Simulation summary

crystal  space group  case  expt.  theory  result
tetragonal KHF<sub>2</sub>  -  -  a = 5.67, c = 6.81 Å (tetragonal), density 2.37 g/cm³ (tetragonal, 298 K)  GGA-PBEsol  lattice constant a 5.616 Å; lattice constant c 6.733 Å; density 2.443 g/cm³; mean distance to the nearest neighbour 1.544 Å
BiLi<sub>2</sub>SbS<sub>4</sub>  #10  -  -  r2SCAN meta-GGA  lattice constant a 6.695 Å; lattice constant b 3.923 Å; lattice constant c 6.794 Å; density 4.676 g/cm³; mean distance to the nearest neighbour 2.730 Å; β of the conventional cell 109.8 °
InSbSe<sub>3</sub>  #36  -  InSbSe3 (α, orthorhombic): density 6.16 g/cm³  r2SCAN+D3(BJ)  lattice constant a 3.951 Å; lattice constant b 19.79 Å; lattice constant c 6.823 Å; density 5.894 g/cm³; mean distance to the nearest neighbour 2.718 Å
Al<sub>2</sub>CuIr  #225  -  -  r2SCAN meta-GGA  lattice constant a 5.972 Å; density 9.657 g/cm³; mean distance to the nearest neighbour 2.586 Å
Zn<sub>2</sub>CdMgO<sub>4</sub>  #119  -  -  r2SCAN meta-GGA  lattice constant a 4.437 Å; lattice constant c 8.673 Å; density 6.448 g/cm³; mean distance to the nearest neighbour 2.114 Å; shortest distance from Cd to its first shell of neighbours 2.218 Å; longest distance from Cd to its first shell of neighbours 2.313 Å
dhcp Pd  #194  -  Pd (Fm-3m): density 11.9 g/cm³  r2SCAN meta-GGA  lattice constant a 2.754 Å; lattice constant c 9.102 Å; density 11.82 g/cm³; mean distance to the nearest neighbour 2.754 Å; shortest distance from Pd to its first shell of neighbours 2.754 Å; longest distance from Pd to its first shell of neighbours 2.776 Å
AlMoB MAB phase  #63  -  a = 3.199, b = 13.922, c = 3.094 Å (single crystal, 293 K, single-crystal diffraction, on the paper's own axes), density 6.373 g/cm³  r2SCAN meta-GGA  lattice constant a 3.204 Å; lattice constant b 13.97 Å; lattice constant c 3.097 Å; density 6.406 g/cm³; mean distance to the nearest neighbour 2.155 Å
β1-Cu3Al  Fm-3m  +2% biaxial strain in the (111) plane  unstrained Cu3Al (DO_3, Fm-3m): a = 5.84 Å  r2SCAN meta-GGA  lattice constant a 5.846 Å; density 7.239 g/cm³; mean distance to the nearest neighbour 2.485 Å; shortest distance from Cu to its first shell of neighbours 2.485 Å; longest distance from Cu to its first shell of neighbours 2.547 Å; strain normal to the (111) plane -0.730 %
InZnBa<sub>2</sub>  #123  -  -  r2SCAN meta-GGA  lattice constant a 5.970 Å; lattice constant c 4.136 Å; density 5.125 g/cm³; mean distance to the nearest neighbour 3.631 Å
Al3BNP3  Cm  at 4 GPa  -  HSE06 hybrid DFT  lattice constant a 11.58 Å; lattice constant b 3.451 Å; lattice constant c 6.085 Å; density 2.747 g/cm³; mean distance to the nearest neighbour 1.961 Å; shortest distance from B to its first shell of neighbours 1.598 Å
Pb<sub>3</sub>Sn<sub>3</sub>Si<sub>2</sub>  #156  (0001) plane strained biaxially by -0.5%  -  r2SCAN meta-GGA  lattice constant a 4.499 Å; lattice constant c 15.09 Å; density 6.490 g/cm³; mean distance to the nearest neighbour 2.700 Å; shortest distance from Si to its first shell of neighbours 2.383 Å; longest distance from Si to its first shell of neighbours 2.383 Å
La2Rh2Ag  P2/m  -  -  r2SCAN meta-GGA  lattice constant a 4.026 Å; lattice constant b 3.881 Å; lattice constant c 7.839 Å; density 8.293 g/cm³; mean distance to the nearest neighbour 2.788 Å; β of the conventional cell 104.8 °
IrCo<sub>3</sub>Nb<sub>4</sub>  #139  -3% uniaxial strain parallel to [110]  -  r2SCAN meta-GGA  lattice constant a 5.567 Å; lattice constant c 7.446 Å; density 10.67 g/cm³; mean distance to the nearest neighbour 2.671 Å; shortest distance from Co to its first shell of neighbours 2.671 Å; longest distance from Co to its first shell of neighbours 2.783 Å
AgCNS  #58  (001) plane strained biaxially by -0.75%  AgCNS (Pnnm): a = 7.043, b = 11.219, c = 4.083 Å (diffraction, on the paper's own axes); unstrained AgCNS (C2/c): density 3.746 g/cm³  HSE06 hybrid DFT  lattice constant a 7.147 Å; lattice constant b 11.40 Å; lattice constant c 4.293 Å; density 3.151 g/cm³; mean distance to the nearest neighbour 1.546 Å; shortest distance from C to its first shell of neighbours 1.158 Å
Ti3Zn2Cd  Cmmm  -  -  GGA-PBEsol  lattice constant a 4.002 Å; lattice constant b 11.95 Å; lattice constant c 3.984 Å; density 6.739 g/cm³; mean distance to the nearest neighbour 2.775 Å; mean distance from Cd to its 12 nearest neighbours 2.843 Å
AlPO<sub>4</sub>  #82  -  AlPO4 (berlinite, P3121): density 2.64 g/cm³  GGA-PBEsol  lattice constant a 5.051 Å; lattice constant c 7.417 Å; density 2.140 g/cm³; mean distance to the nearest neighbour 1.568 Å
InAlGa2TeSe3  Cm  -  -  r2SCAN+D3(BJ)  lattice constant a 16.95 Å; lattice constant b 3.890 Å; lattice constant c 6.743 Å; density 4.864 g/cm³; mean distance to the nearest neighbour 2.517 Å; β of the conventional cell 97.45 °
wurtzite CdS  #186  -  a = 4.16, c = 6.76 Å (wurtzite, 300 K), density 4.9 g/cm³  r2SCAN meta-GGA  lattice constant a 4.168 Å; lattice constant c 6.773 Å; density 4.709 g/cm³; mean distance to the nearest neighbour 2.547 Å; shortest distance from S to its first shell of neighbours 2.547 Å; longest distance from S to its first shell of neighbours 2.552 Å
GaYCO  #166  -  -  r2SCAN meta-GGA  lattice constant a 3.475 Å; lattice constant c 31.32 Å; density 5.677 g/cm³; mean distance to the nearest neighbour 2.092 Å; shortest distance from O to its first shell of neighbours 1.922 Å; longest distance from O to its first shell of neighbours 1.922 Å
Al<sub>2</sub>SrTe<sub>4</sub>  #97  -  -  r2SCAN meta-GGA  lattice constant a 8.401 Å; lattice constant c 6.717 Å; density 4.568 g/cm³; mean distance to the nearest neighbour 2.763 Å; mean distance from Al to its 4 nearest neighbours 2.633 Å
ordered CdS<sub>0.6</sub>Te<sub>0.4</sub>  #44  -  -  r2SCAN meta-GGA  lattice constant a 4.348 Å; lattice constant b 21.86 Å; lattice constant c 6.086 Å; density 5.245 g/cm³; mean distance to the nearest neighbour 2.602 Å
GaBiO<sub>3</sub>  #8  -  -  HSE06 hybrid DFT  lattice constant a 5.265 Å; lattice constant b 5.232 Å; lattice constant c 4.789 Å; density 8.239 g/cm³; mean distance to the nearest neighbour 1.946 Å; mean distance from Ga to its 5 nearest neighbours 1.940 Å
SrIn2O4  Pnma  +1.6% biaxial strain in the (001) plane  SrIn2O4 (Pnma): a = 9.809, b = 3.265, c = 11.449 Å (diffraction, on the paper's own axes)  r2SCAN meta-GGA  lattice constant a 10.01 Å; lattice constant b 3.328 Å; lattice constant c 11.38 Å; density 6.679 g/cm³; mean distance to the nearest neighbour 2.227 Å; shortest distance from Sr to its first shell of neighbours 2.556 Å
CuNiSb<sub>2</sub>  #164  (11-20) plane strained biaxially by +1%  unstrained CuNiSb2 (P-3m1): a = 4.057, c = 5.134 Å (300 K, synchrotron powder XRD)  r2SCAN meta-GGA  lattice constant a 4.086 Å; lattice constant c 5.156 Å; density 8.227 g/cm³; mean distance to the nearest neighbour 2.597 Å; shortest distance from Sb to its first shell of neighbours 2.615 Å; longest distance from Sb to its first shell of neighbours 2.749 Å
Mg2SiO4  Cmc21  +2.4% biaxial strain in the (001) plane  unstrained Mg2SiO4 (forsterite, Pnma): density 3.214 g/cm³ (298 K)  r2SCAN meta-GGA  lattice constant a 2.831 Å; lattice constant b 9.601 Å; lattice constant c 9.253 Å; density 3.716 g/cm³; mean distance to the nearest neighbour 1.856 Å; shortest distance from Mg to its first shell of neighbours 2.017 Å
ordered Hg<sub>0.2</sub>Zn<sub>0.8</sub>Te  #160  at p = 1 GPa  -  HSE06 hybrid DFT  lattice constant a 4.371 Å; lattice constant c 53.69 Å; density 6.169 g/cm³; mean distance to the nearest neighbour 2.658 Å; shortest distance from Zn to its first shell of neighbours 2.637 Å; longest distance from Zn to its first shell of neighbours 2.664 Å
Pb2SSe  I41/amd  -  -  r2SCAN meta-GGA  lattice constant a 6.083 Å; lattice constant c 12.14 Å; density 7.766 g/cm³; mean distance to the nearest neighbour 2.983 Å
NbPd4  I4/m  -1.5% biaxial strain in the (001) plane  -  r2SCAN meta-GGA  lattice constant a 6.201 Å; lattice constant c 3.926 Å; density 11.41 g/cm³; mean distance to the nearest neighbour 2.759 Å; shortest distance from Nb to its first shell of neighbours 2.766 Å; longest distance from Nb to its first shell of neighbours 2.773 Å
NiFe<sub>2</sub>Mn<sub>2</sub>  #107  -0.5% uniaxial strain parallel to [001]  -  r2SCAN meta-GGA  lattice constant a 2.673 Å; lattice constant c 18.18 Å; density 7.165 g/cm³; mean distance to the nearest neighbour 2.532 Å; shortest distance from Fe to its first shell of neighbours 2.451 Å; longest distance from Fe to its first shell of neighbours 2.673 Å
ordered MgAs<sub>0.5</sub>P<sub>3.5</sub>  #1  (001) plane strained biaxially by +2%  -  HSE06 hybrid DFT  lattice constant a 5.238 Å; lattice constant b 5.305 Å; lattice constant c 7.529 Å; density 2.734 g/cm³; mean distance to the nearest neighbour 2.289 Å; shortest distance from As to its first shell of neighbours 2.301 Å
Ni<sub>4</sub>PtMn  #10  -  -  r2SCAN meta-GGA  lattice constant a 3.643 Å; lattice constant b 3.661 Å; lattice constant c 5.660 Å; density 11.26 g/cm³; mean distance to the nearest neighbour 2.492 Å; mean distance from Mn to its 12 nearest neighbours 2.599 Å
Cd2SeTe  I-42d  -  -  r2SCAN meta-GGA  lattice constant a 6.345 Å; lattice constant c 12.68 Å; density 5.614 g/cm³; mean distance to the nearest neighbour 2.709 Å